Calculations on Bi2Lu3SbO6 (#12) with SevenNet-0 (machine-learned potential) yield an average volume per atom of 17.8 Å3/atom.
With HSE06 hybrid DFT, we obtain for GaLaCO (#166) an average volume per atom of 15.6 Å3/atom.
With DFT-LDA, we obtain for cubic inverse perovskite Ca3SiO an average volume per atom of 19.4 Å3/atom. Experiment gives Ca3SiO (Pnma) a volume of 20.98 Å³/atom (diffraction).
Calculations on NiIr2La2 (#71) with r²SCAN+rVV10 yield an average volume per atom of 20.7 Å3/atom.